crystal & space group & case & method & remark & result & expt. \\
\hline
B2AsBi & P-4m2 & - & DFT-PBEsol & - & theoretical smallest direct gap 0.745 eV & - \\
AgAlS₂ & #156 & +1.5% uniaxial deformation along [0001], cell otherwise fixed & GW (G0W0@PBE) & - & theoretical band gap 2.66 eV & unstrained AgAlS2 (I-42d): band gap = 3.13 eV (single crystal, room-temperature gap) \\
AlBN₂ & #115 & - & HSE06@PBE & - & theoretical smallest direct gap 4.488 eV & - \\
beta-LiAl & Fd-3m & - & DFT-r2SCAN & - & density of states within about 0.2 eV of the Fermi level 0.135 states/eV per atom; Drude plasma energy (mean over directions) 2.575 eV; resistivity times mean free path, ρλ (mean over directions) 41.03 10⁻¹⁶ Ω m² & - \\
Sc2SN & P4/mmm & - & DFT (LDA) & doubtful & density of states within about 0.4 eV of the Fermi level 0.261 states/eV per atom & - \\
antifluorite Na₂Se & - & - & PBEsol on HSE06 bands+SOC & - & electron mobility at 300 K (mean over directions) 106.9 cm²/(V s) & - \\
MgZnTe2 & P63mc & - & GLLB-SC & - & hole mass (harmonic mean over directions) 0.338 m_e & - \\
AlN & - & biaxial ε_∥ = +1%, (0001) plane & PET-OMat-S (machine-learned potential) & - & energy relative to the unstrained cell 2.954 meV/atom; mean in-plane stress, positive in tension 4.348 GPa & - \\
TiCuIrAl & #216 & - & WC & - & density of states within about 0.2 eV of the Fermi level 0.828 states/eV per atom; mean Fermi velocity 2.760 10⁵ m/s & - \\
magnesite (MgCO₃) & - & - & PBE+D4 & - & hole mass (harmonic mean over directions) 3.477 m_e & - \\
AsAlNP & #25 & - & rSCAN & - & density of states within about 0.2 eV of the Fermi level 0.193 states/eV per atom; mean Fermi velocity 6.316 10⁵ m/s & - \\
PtCu3 & Pm-3m & at 6 GPa & DFT-PBEsol & - & theoretical band gap 0.00 eV & PtCu3 (ordered L1_2, Pm-3m) at ambient pressure: band gap = 0 eV (metallic, no gap) \\
RbYS₂ & #166 & biaxial ε_∥ = -0.8%, (0001) plane & LDA (VWN) & - & theoretical band gap 2.01 eV & RbYS2 (R-3m): optical gap = 4.04 eV (at room temperature, from photoluminescence excitation spectra, on an Eu-doped single crystal) \\
VCd₃ & #139 & - & PET-OMat-S (machine-learned potential) & doubtful: it relaxed to a cell whose proportions differ from the given one's by over 8% & volume 20.3 Å³ per atom & - \\
rock-salt SrS & - & +4.5% (111) biaxial strain, out-of-plane dimension fixed & HSE06@PBE & - & theoretical smallest direct gap 4.056 eV & unstrained SrS (NaCl type, Fm-3m): smallest direct gap = 4.83 eV (single crystal, 2 K, direct gap at X point) \\
Na & #229 & [110], [001] shear strain component = +1.12% & MACE-MPA-0 (machine-learned potential) & - & energy relative to the unstrained cell 0.087 meV/atom; shear stress 0.068 GPa & - \\
CaGaSnH & #156 & with the lattice vectors of CaGaGeH & DFT-PBEsol & - & mean distance to the nearest neighbour 2.071 Å; mean distance from the Sn site to its 3 nearest neighbours 2.524 Å & - \\
rutile GeO₂ & #136 & biaxial ε_∥ = +1.5%, (001) plane & GW (G0W0@PBEsol) & - & theoretical smallest direct gap 3.469 eV & unstrained GeO2 (rutile, P42/mnm): band gap = 4.68 eV (10 K, optical absorption) \\
TiMoN & #109 & with the lattice vectors of TiMoC & DFT (LDA) & - & theoretical band gap 0.00 eV & - \\
CrB-type YSi & - & - & DFT-r2SCAN & doubtful & mean Fermi velocity 4.715 10⁵ m/s & - \\
zinc-blende AlP & - & uniaxial strain ε = -1% along [111] & DFT-PBEsol & - & volume 20.3 Å³ per atom & - \\
Li4BrCl3 & Pm-3m & - & DFT-PBEsol & - & shear modulus (Hill average) 22.31 GPa; Young's modulus (Hill average) 54.77 GPa; highest zone-centre vibration of the computed cell 307.1 cm⁻¹; energy of mixing from LiCl and LiBr in the Fm-3m structure 12.24 meV/atom; Poisson's ratio (Hill average) 0.227; longitudinal speed of sound in a polycrystal 4.943 km/s & - \\
Ca₄SeO₃ & #221 & - & DFT-PBEsol & - & density 3.480 g/cm³; mean distance to the nearest neighbour 2.578 Å; lattice constant a 5.156 Å; mean distance from O to its 6 nearest neighbours 2.578 Å; mean distance from Se to its 6 nearest neighbours 2.578 Å & - \\
Pt & Fm-3m & - & MACE-MPA-0 (machine-learned potential) & - & bulk modulus 250 GPa & bulk modulus = 278.3 GPa (298 K, isothermal) \\